At the r2SCAN level, TaH₃As₂O₉ (space group Cc, #9) shows a formation energy of -1.62 eV/atom.

At the r2SCAN+rVV10 level, InNbOF₄ (space group C2, #5) shows a volume of 15.6 Å³/atom.

According to PBEsol, LuGaTe2 (space group Fd-3m) has a mean linear thermal expansion at 300 K in the full quasi-harmonic approximation by PBEsol of 19.2 10⁻⁶/K and a share of the other modes' expansion at 300 K that stiffening modes cancel, by PBEsol of 1 %.

At the r2SCAN level, CaLuTe2 (space group R-3m) shows a phonon-limited resistivity at 300 K along the best direction in r2SCAN of 27.22 μΩ cm, a ratio of the highest to the lowest resistivity by direction in r2SCAN of 1.48, a phonon-limited resistivity at 77 K by Ziman's formula in r2SCAN of 6.40 μΩ cm, a rise of the phonon-limited resistivity with temperature at 300 K in r2SCAN of 0.34 % per K, a Drude lifetime of the electrons at 300 K of 9.2 fs and a plasma energy in r2SCAN of 4.17 eV.

At the PBEsol level, CsPbF3 (space group Cm) shows a formation energy of -2.43 eV/atom.

According to DD-r2SCANH with spin-orbit coupling, CaI₂ (space group Fd3̄m, #227) has an excess of the least direct gap over the band gap by DD-r2SCANH of 0.00 eV.

According to HSE06, high-temperature LiBH₄ has a calculated band gap of 8.14 eV.

At the HSE06 level, SnTe₂ (space group I4/mcm, #140) shows a calculated band gap of 0.00 eV.

According to r2SCAN, Cs₉Mo₆Re₅O₄₀ (space group P1, #1) (non-spin-polarized) has a density of 4.45 g/cm³ and a cohesive energy of 5.30 eV/atom.

According to r2SCAN+rVV10, TiO(SO₄) (space group Cc, #9) has a magnetic moment of 0.00 μB/atom.

At the r2SCAN level, ThP (space group Fm3̄m, #225) shows a volume of 25.3 Å³/atom. When ThP (Fm-3m) is measured, the volume is 24.80 Å³/atom (diffraction).

According to r2SCAN, Ba3B6O11F2 (space group P21) has an electronic permittivity of 2.75, a lowest optical vibration at Γ of 39 cm⁻¹ and a highest vibration at Γ, with the longitudinal shift of 1411 cm⁻¹.

At the r2SCAN level, Ga₆S₇ (space group P3̄m1, #164) shows a density of 3.73 g/cm³ and a cohesive energy of 3.66 eV/atom.

According to r2SCAN, PdGa2Al3 (space group I4cm) has a density of 5.40 g/cm³, an energy above competing phases of 62 meV/atom, a cohesive energy of 3.72 eV/atom and a states at Fermi level of 0.17 per eV per atom.

At the r2SCAN level, Na7Pd2As (space group C2/m) (no spin) shows a formation energy of -0.17 eV/atom.

According to r2SCAN+D4, SO3 (space group P21/c) has a volume of 13.0 Å³/atom. In the lab, it shows a volume of 13.78 Å³/atom (diffraction).

According to PBEsol, Zr6AgBi2 (space group P-62m) has a formation energy of -0.29 eV/atom.

According to the Bethe-Salpeter equation (on r2SCAN's bands), GaSbH₂Cl₂ (space group Imm2, #44) has a binding energy of the lowest singlet exciton by the Bethe-Salpeter equation of 0.742 eV, a height of the first bright exciton above the lowest singlet of 0.000 meV, a total oscillator strength of the first bright exciton of 5.19 per nm³, a best-polarised oscillator strength of the first bright exciton of 15.6 per nm³ and a height of the lowest singlet exciton above the lowest triplet of 191.0 meV.

According to r2SCAN+rVV10, CsAsO₂ (space group Cc, #9) has a field gradient Vzz at As of -33.03 10²¹ V/m², an asymmetry η of the gradient at As of 0.39, a quadrupole resonance frequency of ⁷⁵As of 127.4 MHz and a quadrupole coupling of ⁷⁵As of 248.4 MHz.

According to HSE06, NbI2Cl3 (space group C2221) has a calculated least direct gap of 1.78 eV.

At the r2SCAN level, LiPdTl₂ (space group Fm3̄m, #225) shows a formation energy of -0.26 eV/atom.

At the r2SCAN level, SrPr₂Sc₂O₇ (space group I4/mmm, #139) (remark: 4f moments left out) shows a magnetic moment of 0.00 μB/atom.

According to HSE06, GaSbO₄ (space group P4̄2₁m, #113) has a volume of 10.7 Å³/atom.

At the optB86b-vdW level, Ca₂BrF₂ (space group P4mm, #99) shows a formation energy of -3.08 eV/atom.